Computed values

| Formula | Symmetry | Case | expt. | Functional | Result |
|---|---|---|---|---|---|
| HfZrSeS3 | - | 2D sheet | - | PET-MAD-S 1.6+D3(BJ) (machine-learned potential) | ΔE_mix vs. isostructural 2D HfZrS4 and 2D HfZrSe4 2.536 meV/atom |
| Si4CGe3 | Cm | (010) surface plane, film thickness 5.5 Å | - | LDA | calculated electronic band gap 0.00 eV |
| FeCoB2 | Pmn21 | - | - | PET-OMat-S (machine-learned potential) | compression modulus 275 GPa |
| Y3InN4 | R-3m | - | - | PBE | V/N 14.3 Å3/atom |
| C15 ZrMo2 | Fd-3m | Hf substituting for Zr, 1 in 8 | - | PBE | substitutional energy -0.10 eV |
| cubic BaCl2 | Fm-3m | (111) surface plane, film thickness 4.2 Å | - | HSE06@PBE | calculated Eg (direct) 6.460 eV |
| Cd4ZnS3Se2 | Cm | - | - | PBEsol | hole effective mass (harmonic mean over directions) 0.249 m_e |
| WMoVS6 | Cm | 2D sheet, 2 monolayers | - | LDA | DOS near EF (about ±0.2 eV) 0.403 states/eV per atom |
| Ba3Sr2CdO6 | Pmmm | - | - | PBE+D3 | V/N 18.7 Å3/atom |
| YInAlGaO6 | R3 | - | - | MACE-MPA-0 (machine-learned potential) | θD from elastic constants 531.2 K |
| rock salt YBi | Fm-3m | - | - | PBEsol | DOS near EF (about ±0.2 eV) 0.153 states/eV per atom; mean Fermi velocity ⟨vF⟩ 7.469 10⁵ m/s |
| Sb2Se3 | Pnma | 2D sheet, 1-layer | Sb2Se3 (orthorhombic, Pbnm setting, Pnma): ionisation energy 5.13 eV ((100) face, XPS valence band edge and secondary electron cut-off) | SCAN | ionization potential (IP) 5.35 eV |
| Ba6SiGeI4 | Fdd2 | - | - | PBE | G_Hill 10.35 GPa; Hill-averaged Young's modulus 26.04 GPa |
| VMoN2 | P-6m2 | (11-20) surface plane, film thickness 7.1 Å | - | PET-OMAD-S (machine-learned potential) | γ_surf 2.20 J/m2 |
| 2H-AlP | - | (10-10) surface plane, film thickness 10.0 Å | bulk AlP (F-43m): band gap 2.45 eV (300 K, indirect absorption edge) | PBE0@PBE | calculated electronic band gap 3.23 eV |
| HfTiSi4 | Amm2 | (010) surface plane, film thickness 7.2 Å | - | r2SCAN | work function Φ 4.59 eV |